Calculated properties

MnS2 (space group R-3m, #166), (0001) biaxial strain, ε∥ = +3.6%, ε⊥ = 0
functional: rVV10
largest spin moment on one atom: 2.966 μB
energy relative to the unstrained cell: 19.58 meV/atom
mean in-plane stress, positive in tension: 4.313 GPa
observed: unstrained MnS2 (pyrite, Pa-3): ordered moment = 5 μB (for Mn)

Ba3Fe2S6 (space group I4/mmm, #139)
functional: HSE
remark: not the ground state
largest spin moment on one atom: 3.944 μB
density of states within about 0.4 eV of the Fermi level: 0.089 states/eV per atom
spin polarisation near the Fermi level: -51.92 %

MgMnCr4Se8 (space group F-43m, #216)
functional: GGA-PBEsol
largest spin moment on one atom: 4.121 μB
hole mass (harmonic mean over directions): 2.611 m_e

TiV2MoO6 (space group R3, #146), (11-20) biaxial strain, ε = +1.2%
functional: GGA-PBEsol
largest spin moment on one atom: 1.272 μB
energy relative to the unstrained cell: 2.379 meV/atom
mean in-plane stress, positive in tension: 3.378 GPa

Fr2MoAuI6 (space group Fm-3m, #225)
functional: HSE
largest spin moment on one atom: 2.627 μB

CaFeBiHfO6 (space group R3, #146)
functional: WC
remark: not the ground state
largest spin moment on one atom: 3.956 μB

MnVF6 (space group R-3, #148)
functional: M06-SX
largest spin moment on one atom: 4.640 μB

RbNiPF6 (space group P3, #143)
functional: PBEsol0
largest spin moment on one atom: 1.706 μB

FeAuF6 (space group R-3), -1.6% biaxial strain in the (10-10) plane
functional: BLYP
largest spin moment on one atom: 3.767 μB

CoC2N2S2 (space group P-1, #2)
functional: vdW-DF-C09
largest spin moment on one atom: 0.931 μB
observed: CoC2N2S2 (C2/m): ordered moment = 3.02 μB (for Co, at 1.5 K, by neutron diffraction, on a powder)

RuHCl6 (space group C2/m), at 2 GPa
functional: HSE
largest spin moment on one atom: 1.832 μB

MnTiF6 (space group Fm-3m)
functional: DD-RSH-CAM
largest spin moment on one atom: 4.568 μB